Q: What does DFT-r2SCAN give for ZnTa2Zr [P4/nmm, #129]?
A: The net magnetization is 0.00 Bohr magnetons per atom.

Task: estimate the DFT-r2SCAN result for PdCo2S4 [Imma, #74].
Answer: net magnetization 0.00 Bohr magnetons per atom

Task: estimate the DFT-r2SCAN result for CoTi2WN5 [P-1].
Answer: net magnetization 0.00 Bohr magnetons per atom

Task: estimate the r²SCAN+U+rVV10 result for orthorhombic perovskite CuSeO3.
Answer: net magnetization 0.20 Bohr magnetons per atom
In experiments on it, the saturation moment per atom is 0.16 μB (powder, SQUID magnetometry in 1 T).

Task: estimate the r²SCAN+U result for Cr2O5B [C2/c, #15] (remark: the magnetic order is undecided).
Answer: net magnetization 0.62 Bohr magnetons per atom

Q: What does DFT-r2SCAN give for AlMn2YGe [I4mm, #107]?
A: The net magnetization is 0.00 Bohr magnetons per atom.

Q: What does r²SCAN+rVV10 give for ArSe2 [P6/mmm, #191]?
A: The net magnetization is 0.00 Bohr magnetons per atom.

Q: What does DFT-r2SCAN give for GaIn2MnTi4 [P4/mmm, #123]?
A: The net magnetization is 0.00 Bohr magnetons per atom.

Task: estimate the DFT-r2SCAN result for GaMnB [C2/m, #12].
Answer: net magnetization 0.41 Bohr magnetons per atom

Q: What does DFT-r2SCAN give for Mo3O6H [P21/c, #14]?
A: The net magnetization is 0.00 Bohr magnetons per atom.

Q: What does DFT-r2SCAN give for TmCrGe [P-6m2] (remark: 4f moments left out)?
A: The net magnetization is 0.00 Bohr magnetons per atom.

Task: estimate the DFT-r2SCAN result for SnInAu2ScTh [I-4, #82].
Answer: net magnetization 0.00 Bohr magnetons per atom

Task: estimate the DFT-r2SCAN result for CaLa2IrO6 [P21/m] (remark: the magnetic order is undecided).
Answer: net magnetization 0.00 Bohr magnetons per atom

Q: What does DFT-r2SCAN give for Cu4MgSc [F-43m, #216]?
A: The net magnetization is 0.00 Bohr magnetons per atom.

Task: estimate the r²SCAN+rVV10 result for SrSnGe [P-3m1].
Answer: net magnetization 0.00 Bohr magnetons per atom

Task: estimate the r²SCAN+rVV10 result for RuBi2O5 [P1, #1].
Answer: net magnetization 0.00 Bohr magnetons per atom

Task: estimate the DFT-PBEsol result for Sc3Zr3IrSb2 [P-62m].
Answer: net magnetization 0.00 Bohr magnetons per atom

Task: estimate the DFT-r2SCAN result for Fe2ThGeSi [I4mm, #107].
Answer: net magnetization 0.00 Bohr magnetons per atom

Q: What does DFT-r2SCAN give for Ti2Si5 [P4/mbm, #127]?
A: The net magnetization is 0.00 Bohr magnetons per atom.

Q: What does r²SCAN+rVV10 give for TcClF3 [Pc]?
A: The net magnetization is 0.00 Bohr magnetons per atom.

Task: estimate the DFT-PBEsol result for Fe6MoTa2 [R-3m, #166] (remark: the magnetic order is undecided).
Answer: net magnetization 0.17 Bohr magnetons per atom

Task: estimate the DFT-r2SCAN result for InNiCu2 [Pmmn, #59].
Answer: net magnetization 0.00 Bohr magnetons per atom

Q: What does r²SCAN+U+rVV10 give for Cs4MnCl6 [R-3c] (remark: the magnetic order is undecided)?
A: The net magnetization is 0.00 Bohr magnetons per atom.

Task: estimate the DFT-r2SCAN result for BeIr5Sc2B2 [P4/mbm, #127].
Answer: net magnetization 0.00 Bohr magnetons per atom

Q: What does r²SCAN+rVV10 give for Fe3Mn4Sb3 [R3m, #160]?
A: The net magnetization is 1.89 Bohr magnetons per atom.

Task: estimate the DFT-r2SCAN result for Mn6Nb6Ge4BSb [P-62m, #189].
Answer: net magnetization 0.00 Bohr magnetons per atom

Task: estimate the DFT-r2SCAN result for Be16KSb5O28 [Cmm2, #35].
Answer: net magnetization 0.00 Bohr magnetons per atom

Q: What does DFT-r2SCAN give for IrGa2O5 [P21/c, #14] (remark: the magnetic order is undecided)?
A: The net magnetization is 0.03 Bohr magnetons per atom.

Q: What does DFT-r2SCAN give for Al10FeMn [P312, #149]?
A: The net magnetization is 0.00 Bohr magnetons per atom.

Task: estimate the DFT-r2SCAN result for GeN [Pnnm, #58].
Answer: net magnetization 0.00 Bohr magnetons per atom

Task: estimate the DFT-r2SCAN result for Ni2AlO4 [Fd-3m] (remark: the magnetic order is undecided).
Answer: net magnetization 0.43 Bohr magnetons per atom

Q: What does DFT-r2SCAN give for HfMo2O5 [C2/m] (remark: the magnetic order is undecided)?
A: The net magnetization is 0.07 Bohr magnetons per atom.